{"formula": "orthorhombic Ti₂PbO₅ (100) surface", "sg": "Pmmn", "case": "9.3 Å film", "xc": "HSE06", "electron affinity [eV]": 2.12}
{"formula": "Li2MgIr", "sg": "P-43m", "case": "Ca substituting for Mg (next to 4 Ir, 4 Li and 6 Mg), 1 in 8", "xc": "PBEsol", "substitution energy [eV]": 0.41}
{"formula": "tetragonal TaYO₄", "sg": "I4₁md", "experimental value": "TaYO4 (P2/c): Young's modulus 182 GPa (film, nanoindentation)", "xc": "SevenNet-0 (machine-learned potential)", "shear modulus (Hill average) [GPa]": 61.28, "Young's modulus (Hill average) [GPa]": 164.2, "elastic constant C11 [GPa]": 344.0, "elastic constant C12 [GPa]": 16.02, "elastic constant C13 [GPa]": 120.2, "elastic constant C33 [GPa]": 357.6}
{"formula": "tetragonal Ir₅W₄Mg", "sg": "P4/mmm", "xc": "r2SCAN+D3(BJ)", "remark": "doubtful: it includes the strain energy of another functional's geometry", "energy of formation [eV per atom]": -0.32}
{"formula": "NiC4N2H8O4", "sg": "C2/m", "case": "sheet, 1 layer", "xc": "r2SCAN+rVV10", "cleavage energy [J/m²]": 0.52}
{"formula": "ScCo2BSi", "sg": "I4mm", "case": "(100) surface, 3.6 Å film", "xc": "r²SCAN", "work function [eV]": 4.12}
{"formula": "FeAl3", "sg": "P42/mnm", "xc": "PBEsol+DMFT", "largest lasting moment of a d shell in the paramagnet [μB]": 0.025, "largest instantaneous moment of a d shell [μB]": 1.601}
{"formula": "tetragonal Al₄CoIr₅ (110) surface", "sg": "P4/mmm", "case": "4.2 Å film", "xc": "r²SCAN", "remark": "doubtful", "surface energy [J/m²]": 2.32}
{"formula": "CaMgAsO4F", "sg": "C2/c", "case": "P substituting for O (3-fold site), 12.5% P", "xc": "PBEsol", "computed widest gap near the Fermi level [eV]": 1.673, "computed gap between filled and empty levels [eV]": 0.137}
{"formula": "Sn2Bi10Se9O12", "sg": "Cm", "case": "far pair", "xc": "PBE0-1/3", "computed widest gap near the Fermi level [eV]": 2.183, "computed gap between filled and empty levels [eV]": 2.183}
{"formula": "SnGe3", "sg": "I-42d", "xc": "r²SCAN", "lattice constant a [Å]": 5.910, "lattice constant c [Å]": 11.76}
{"formula": "tetragonal Al₂Zn₂Ce (100) surface", "sg": "I4/mmm", "case": "4.2 Å film", "xc": "PBEsol", "surface energy [J/m²]": 1.36}